BaAgAs (P63/mmc), (11-20) surface, 4.6 Å film / PET-OMAD-S (machine-learned potential) / surface energy per unit area 0.69 J/m²
Ga4Ta3NbO16 (I-42m) / PBEsol / electron effective mass 0.56 mₑ
SnGe(10-10) slab (P63/mmc), d_slab = 14.2 Å / PBE (remark: doubtful) / mean density of states in a window of roughly ±0.2 eV centred on E_F 0.583 states/eV per atom
3C-aluminum nitride / PBE / mean atomic volume 10.7 Å^3/atom [lab value: AlN (P63mc): volume = 10.43 Å³/atom (diffraction)]
orthorhombic lanthanum lutetium oxide, substitutional chlorine impurity at the oxygen site (4-fold site), 8.33% Cl substitution / PBEsol (remark: doubtful) / total spin magnetic moment of the cell 0.303 μB / largest atomic spin magnetic moment 0.052 μB
VPtNi (Imm2), Li substituting for Ni, 20% Li / LDA / mean density of states in a window of roughly ±0.4 eV centred on E_F 0.834 states/eV per atom
Cd2SSe (P-4m2), neutral selenium antisite on the cadmium site, supercell size: 32 atoms, reference: pure elements / LDA (remark: doubtful: it includes the strain energy of another functional's geometry) / defect formation enthalpy ΔH_f 2.62 eV
GaAl(100) slab (Aem2), d_slab = 13.7 Å / PBEsol / work function φ 4.22 eV
LiCu2F5 (Cmcm), (001) surface, 4.9 Å film / revPBE / mean density of states in a window of roughly ±0.2 eV centred on E_F 0.608 states/eV per atom / largest atomic spin magnetic moment 0.003 μB
WZrS4 (P-6m2), neutral W vacancy, 24-atom cell / PBE+D3(BJ) / average outward movement of the atoms coordinating the defect site 0.083 Å / maximum displacement of a host atom from its unrelaxed position 0.103 Å
W3MoSi8 (Pmmm), Al substituting for Si (next to 1 Mo, 5 Si and 4 W), 1 in 16 / PBE / mean density of states in a window of roughly ±0.4 eV centred on E_F 0.180 states/eV per atom
V2CO(11-20) slab (R-3m), d_slab = 5.9 Å / PBEsol / mean density of states in a window of roughly ±0.2 eV centred on E_F 0.693 states/eV per atom
NaLi5CdCl8 (Immm) / PBE / incompressibility 26 GPa
CaF2-type cobalt disilicide, neutral nitrogen interstitial defect, cell size N_atoms = 48 / PBEsol (remark: doubtful: a reported test of magnetic order or of stability may not show what is said of it) / maximum displacement of a host atom from its unrelaxed position 1.490 Å
CoNiSi4 (P4/mmm), (101) surface, 12.4 Å film / LDA / calculated bandgap 0.00 eV
ZrSiC2 (P3m1), substitutional lanthanum impurity at the zirconium site (site 1 of 2), 1 of 8 replaced / HSE06@PBE (remark: doubtful) / calculated largest energy gap near the Fermi level 0.619 eV
Ge5Si7 (P1), substitutional aluminum impurity at the germanium site (site 5 of 5), 1 of 10 replaced / PBEsol / lattice constant a 3.917 Å / b lattice parameter 6.785 Å / cell parameter along the c axis 10.41 Å / mean dopant–neighbour distance over the 4 closest atoms 2.427 Å / change in cell volume per atom 0.627 %
Al3GaH12 (R-3m) / AM05 / ΔE_f 0.06 eV/atom
In4P3As (Amm2) / GFN1-xTB (tight binding) / mean atomic volume 26.9 Å^3/atom
Ti2NBr(11-20) slab (P-6m2), d_slab = 9.3 Å / PBE / surface energy per unit area 0.35 J/m²
SiGe(001) slab (C2/c), slab thickness 7.2 Å, H-passivated / LDA (remark: doubtful: it includes the strain energy of another functional's geometry) / surface energy referenced to the bulk and molecular H2 -0.055 J/m²
MgIn3(100) slab (I4/mmm), d_slab = 11.5 Å / PBEsol / mean density of states in a window of roughly ±0.2 eV centred on E_F 0.403 states/eV per atom
CsInI2 (P-3m1) / r²SCAN / hole effective mass m_h* harmonically averaged over directions 1.304 mₑ
Mg3Zn2CdS3Se3 (P31m) / PBE+D3(BJ) / electron effective mass 0.16 mₑ
NiCuAl2(010) slab (Cm), d_slab = 4.4 Å / PBE (remark: doubtful) / mean density of states in a window of roughly ±0.2 eV centred on E_F 0.485 states/eV per atom
willemite-II silicon nitride (I-43d), neutral vacant silicon site, supercell of 28 atoms, under silicon-rich conditions / MACE-MPA-0 (machine-learned potential) / defect formation enthalpy ΔH_f 10.91 eV
Si4Sn3Ge (Pm-3m) / PBEsol / mean atomic volume 20.7 Å^3/atom
Zr3CN (R32), neutral oxygen interstitial defect, cell size N_atoms = 30 / PBEsol / maximum displacement of a host atom from its unrelaxed position 2.420 Å
manganese thiochromite (I41/amd), substitutional indium impurity at the manganese site, 1 of 4 replaced / PBE (remark: doubtful: the moment doesn't fit the electron count, so bands are partly filled on this k-mesh) / calculated energy of the lowest unoccupied state relative to the highest occupied state 0.000 eV
WTiO4(100) slab (Pmn21), d_slab = 7.1 Å / PBEsol / mean density of states in a window of roughly ±0.2 eV centred on E_F 0.423 states/eV per atom
In3GaN3As (Pm) / LDA / mean density of states in a window of roughly ±0.4 eV centred on E_F 0.109 states/eV per atom
InGaSe2 (P-6m2), substitutional germanium impurity at the gallium site, 12.5% Ge substitution / PBE+D3 (remark: doubtful: the moment doesn't fit the electron count, so bands are partly filled on this k-mesh) / total spin magnetic moment of the cell 0.666 μB / largest atomic spin magnetic moment 0.118 μB